r2SCAN+rVV10 predicts that MgSbO2F in P21/m (-2% uniaxial strain parallel to [001]) has a mean atomic volume of 13.1 Å³ per atom.

r²SCAN gives Ba3SrN4Cl2 in P1 a mean atomic volume of 22.7 Å³ per atom.

r²SCAN gives GaAlN2 in Cm (+0.75% uniaxial strain along [100]) a mean atomic volume of 10.9 Å³ per atom.

HSE predicts that Ti4WPd3 in P4/mmm has a mean atomic volume of 15.6 Å³ per atom.

PET-OMat-S (machine-learned potential) gives AgCoB in P4/nmm a mean atomic volume of 11.5 Å³ per atom.

GGA-PBEsol gives Pb4CdS5 in I4/m a mean atomic volume of 24.5 Å³ per atom.

GGA-PBEsol predicts that PbSiS4 in I-4 has a mean atomic volume of 25.4 Å³ per atom.

HSE predicts that ZrTi2Pt3Si3 in P3m1 has a mean atomic volume of 17.4 Å³ per atom.

r2SCAN+D4 predicts that magnesite (magnesium carbonate) (pressurized to 5 GPa) has a mean atomic volume of 8.8 Å³ per atom. In the lab, MgCO3 (R-3c) at ambient pressure shows a volume of 9.29 Å³/atom (diffraction).

GAM gives Mg2ScAg3 in P4/mmm a mean atomic volume of 20.1 Å³ per atom.

HSE predicts that Pt8NiPd in P4/m ((001)-plane biaxial strain: +1.6%) (remark: doubtful) has a mean atomic volume of 15.1 Å³ per atom.

HSE predicts that Ca3SbIBr2 in P4/mmm has a mean atomic volume of 34.3 Å³ per atom.

PET-OMAD-S (machine-learned potential) predicts that Co2AlSi2 in P-3m1 has a mean atomic volume of 12.0 Å³ per atom.

DFT-LDA predicts that zinc-blende gallium antimonide in F-43m has a mean atomic volume of 27.8 Å³ per atom.

r²SCAN gives BeZnSe2 in R3m a mean atomic volume of 20.0 Å³ per atom.

r2SCAN+rVV10 predicts that indium vanadate-V ((001)-plane biaxial strain: +1.5%) has a mean atomic volume of 11.1 Å³ per atom. In the lab, unstrained InVO4 (Cmcm) shows a volume of 13.53 Å³/atom (diffraction).

r²SCAN predicts that TiCoGe in P-62m (-2.4% uniaxial strain parallel to [11-20]) has a mean atomic volume of 13.4 Å³ per atom.

GGA-PBEsol gives Ca6MgCd3Al2 in I4mm a mean atomic volume of 26.5 Å³ per atom.

GGA-PBEsol predicts that HfTaNbC3 in Imm2 has a mean atomic volume of 11.3 Å³ per atom.

SevenNet-l3i5 (machine-learned potential) predicts that Ca4Cu4SbAs3 in I4mm has a mean atomic volume of 20.6 Å³ per atom.

PET-MAD-S 1.6 (machine-learned potential) gives MgY3N in Pm-3m a mean atomic volume of 23.1 Å³ per atom.

r²SCAN gives Sn3SSeTe in I4mm a mean atomic volume of 28.8 Å³ per atom.

GGA-PBEsol predicts that CsLaSSe in R3m has a mean atomic volume of 33.2 Å³ per atom.

GGA-PBEsol gives Na2Li2CaP2 in R-3m a mean atomic volume of 19.1 Å³ per atom.

vdW-DF3-opt1 predicts that LiNiP in P4/nmm has a mean atomic volume of 13.1 Å³ per atom.

TM gives bismuth dioxide in C2/c (+3% uniaxial strain parallel to [001]) a mean atomic volume of 14.3 Å³ per atom. In the lab, unstrained BiO2 (C2/c) shows a volume of 13.98 Å³/atom (diffraction).

SevenNet-l3i5 (machine-learned potential) predicts that La6GaFeO2 in Fm-3m (remark: not the ground state) has a mean atomic volume of 25.8 Å³ per atom.

GGA-PBEsol gives SnPb5C2 in I-4 a mean atomic volume of 27.2 Å³ per atom.

r²SCAN gives Si3Ge2Sn in I-4m2 (pressurized to 2 GPa) a mean atomic volume of 22.5 Å³ per atom.

GGA-PBEsol predicts that Ra2ZnWO6 in Fm-3m has a mean atomic volume of 13.8 Å³ per atom.

GGA-PBEsol predicts that PbS2 in I4/mcm has a mean atomic volume of 22.9 Å³ per atom.

HSE predicts that MgAgPdAu in Pmmm has a mean atomic volume of 16.5 Å³ per atom.